Computed values

Crystal, Symmetry, Case, Theory, Atomic volume [A^3/atom], experiment
PdPt3GeSi3, Pm, "biaxial ε∥ = -1.5%, (010) plane", DFT (PBEsol), 15, -
Zn3Bi2S2Cl8, C2/m, -0.5% biaxial strain in the (001) plane, MACE-MPA-0+D3(BJ) (machine-learned potential), 24, -
ZrSnSr2O6, P4/mmm, external pressure of 6 GPa, DFT (PBEsol), 13, -
CsCl-type CaHg, Pm-3m, -, PET-OMat-S (machine-learned potential), 27, -
rock-salt cadmium telluride, -, -, DFT (r2SCAN), 28, CdTe (F-43m): volume 34.01 Å³/atom (diffraction)
SnIn3Ag3Sb, Pm, "biaxial ε∥ = -1.2%, (010) plane", DFT-LDA, 22, -
ilmenite-type MnGeO3, R-3, at 10 GPa, SevenNet-l3i5 (machine-learned potential), 10, MnGeO3 (Pbca) at ambient pressure: volume 12.07 Å³/atom (diffraction)
ordered Zr0.5Ti0.5Si, Pmn21, uniaxial [100] strain of -1.5%, DFT (PBE), 16, -
SrCu2O2, I41/amd, -, PBE+D4, 15, -
GaInSeTe, P-6m2, -, PBE+D3, 31, -
NiCoRu2, P-6m2, -, SevenNet-0 (machine-learned potential), 12, -
violarite (Ni2FeS4), Fd-3m, "biaxial ε∥ = -1.5%, (111) plane", DFT (PBEsol), 14, unstrained Ni2FeS4 (Fd-3m): volume 15.14 Å³/atom (diffraction)
MoNbCN, P3m1, "biaxial ε∥ = -2.4%, (0001) plane", PET-MAD-S 1.6 (machine-learned potential), 11, -
Bi2CuMg4Sb3, Pm, -, DFT (PBE), 30, -
TaSiC2, P-4m2, -, RPBE, 13, -
omega-phase titanium, -, -, DFT (PBEsol), 16, Ti (P63/mmc): volume 17.66 Å³/atom (diffraction)